Calculations on SnPtSe4 (No. 164) (biaxial ε∥ = -0.5%, (0001) plane) with r2SCAN yield a calculated VBM–CBM gap of 0.00 eV. Calculations on TaIr3 (No. 221) (fixed ZrIr3 cell) with revPBE yield an electronic density of states near the Fermi level (within about 0.2 eV) of 0.392 states/eV per atom, a Fermi-surface average of vF of 5.676 10⁵ m/s, a shear modulus (VRH average) of 179.0 GPa, a Young's modulus (Voigt–Reuss–Hill average) of 435.4 GPa, an elastic stiffness coefficient c11 of 441.4 GPa and an elastic stiffness coefficient c12 of 163.0 GPa. In experiments on unstrained ZrO2 (P42/nmc), the volume is 11.16 Å³/atom (diffraction). With MACE-MPA-0 (machine-learned potential), we obtain for tetragonal zirconia (biaxial ε∥ = -1.2%, (110) plane) an average volume per atom of 11.5 A^3/atom. With PBEsol, we obtain for Nb4Te3 (R-3m) (on the lattice of Bi4Te3) an electronic density of states near the Fermi level (within about 0.2 eV) of 0.818 states/eV per atom. With HSE06@PBE, we obtain for a two-dimensional (2D) nanosheet of SnAsSe (fixed GeAsSe cell) a calculated VBM–CBM gap of 2.17 eV. When LaAg (Pm-3m) is measured, the C11 is 60.3 GPa (270 K, elastic constant measurement) and the C12 is 43.2 GPa (270 K, elastic constant measurement). Calculations on CsCl-type LaAg with r2SCAN yield an electronic density of states near the Fermi level (within about 0.2 eV) of 0.827 states/eV per atom, a Fermi-surface average of vF of 5.436 10⁵ m/s, a shear modulus (VRH average) of 15.92 GPa, a Young's modulus (Voigt–Reuss–Hill average) of 43.56 GPa, an elastic stiffness coefficient c11 of 67.78 GPa and an elastic stiffness coefficient c12 of 48.59 GPa. Experimentally, TiO2 (P42/mnm) has a formation enthalpy of -945 kJ/mol, or -3.26 eV/atom (rutile, 298.15 K). With PBE, we obtain for rutile titanium dioxide a heat of formation of -3.03 eV/atom. Calculations on lutetium (No. 194) (uniaxially strained by -1.5% along [0001]) with PBEsol yield an electronic density of states near the Fermi level (within about 0.2 eV) of 1.670 states/eV per atom and a Fermi-surface average of vF of 3.087 10⁵ m/s. With r2SCAN, we obtain for Ga6PAs5 (No. 156) (biaxial ε∥ = +2.4%, (10-10) plane) a hole effective mass (harmonic mean over directions) of 0.123 m0, a strain energy per atom of 12.50 meV per atom and a mean in-plane stress σ∥ (positive = tensile) of 3.703 GPa. Experiment gives SnS (alpha) a bulk modulus of 36.6 GPa. With PBE, we obtain for rock-salt SnS (Fm-3m) a bulk modulus of 54 GPa. Calculations on Mn4Se3Te (Pmm2) (-2.4% uniaxial strain along [100]) with r2SCAN yield a net spin moment of 0.00 μ_B/atom. With PET-OMAD-S (machine-learned potential), we obtain for HgBeS2 (No. 186) an average volume per atom of 19.1 A^3/atom.